Hf2Ti2Al3 in No. 191, uniaxial strain ∥ [1-100]: +1.5% / r2SCAN / volume 18 Å³ per atom
VO in P63mc / revTPSS / volume 10 Å³ per atom [experimental value: VO (Fm-3m): volume 8.57 Å³/atom (diffraction)]
SiF4 in C2/c / HSE06+D3 / volume 15 Å³ per atom [experimental value: SiF4 (I-43m): volume 15.83 Å³/atom (diffraction)]
Nb2MoSe4Te2 in No. 187 / rev-vdW-DF2 / volume 23 Å³ per atom
V3Mo2Cr4 in No. 164, at p = 15 GPa / r2SCAN / volume 12 Å³ per atom
TiAuZn2 in No. 123 / LDA / volume 15 Å³ per atom
W2CoNiSi2 in No. 166 / HSE03 / volume 14 Å³ per atom
CuZnP2O7 in C2/c / PBEsol / volume 11 Å³ per atom
ZrVSi2O7 in No. 5, FM spin arrangement / PBEsol / volume 12 Å³ per atom
PbSnBeSe3 in No. 11 / PBEsol / volume 26 Å³ per atom
Ta2P3 in C2/m / HSE06 / volume 17 Å³ per atom
Zr3Pt2NiGe3 in No. 156, ε_biax = -0.5% in the (11-20) plane / r²SCAN+SOC / volume 19 Å³ per atom